First-principles data

CdZn₃Se₂Te₂(112̄0) slab (R3m, #160), 6.3 Å thick / DFT-HSE06 / calculated minimum direct band gap: 2.543 eV
NaLiSeO₄(100) slab (I4̄, #82), 5.3 Å thick / DFT-r2SCAN / calculated minimum direct band gap: 4.983 eV
Cs₂RuO₂Cl₄(100) slab (I4/mmm, #139), 14.5 Å thick / DFT-HSE06 / calculated minimum direct band gap: 2.993 eV
SrSi2-type barium disilicide / sX-LDA (remark: doubtful: the gap is so narrow that the bands may be crossed or inverted) / calculated minimum direct band gap: 0.092 eV; vs experimental value: BaSi2 (Pnma): smallest direct gap = 1.39 eV (film, 500 nm, 295 K, direct absorption edge from photocurrent spectrum)